rhombohedral SbI3 by HSE06@PBE => computed energy band gap 2.64 eV; vs experiment: band gap 2.1 eV (single crystal, 295 K, optical absorption)